First-principles data

At the B3LYP level, spinel LiTi₂O₄ shows a unit-cell parameter a of 8.485 angstrom. As measured, it has a = 8.403 Å (normal spinel, powder x-ray diffraction).
At the PBE+D3 level, cubic GdIn₃ in Pm-3m, no. 221 shows a formation energy per atom of -0.49 eV/atom.